Calculated properties

- BiTaS₄ [No. 8]: r2SCAN (remark: doubtful: it includes the strain energy of another functional's geometry) enthalpy of formation -0.61 eV atom⁻¹
- Sc₂InAl₃N₆ [No. 157]: PET-OMat-S+D3(BJ) (machine-learned potential) elastic tensor component C44 58.74 GPa
- Ba₁₀InAl₁₀Bi [No. 25]: MACE-MPA-0 (machine-learned potential) enthalpy of formation -0.34 eV atom⁻¹
- NbMn [R-3m]: PBE DOS within ~0.2 eV of E_F 0.989 states/eV per atom, average electron speed at the Fermi level 4.502 10⁵ m/s
- WS2 [P63/mmc], sheet, 5 layers: rVV10 theoretical band gap 0.94 eV [expt.: WS2 (2H monolayer, P63/mmc): optical gap = 2.02 eV (monolayer, film, 80 K, photoluminescence)]
- Ga4TeSe3 [P3m1], Cl substituting for Se (site 2 of 3), 1 in 12: PET-OMAD-S+D3(BJ) (machine-learned potential) substitution energy E_sub 0.36 eV
- As2Te3, sheet: AM05 electron affinity χ 4.04 eV
- FePd [No. 166], (112̄0)-oriented surface, d_slab = 4.0 Å: LDA DOS within ~0.2 eV of E_F 0.996 states/eV per atom, spin polarisation near the Fermi level -64.85 %, maximum atom-resolved spin moment 3.045 μB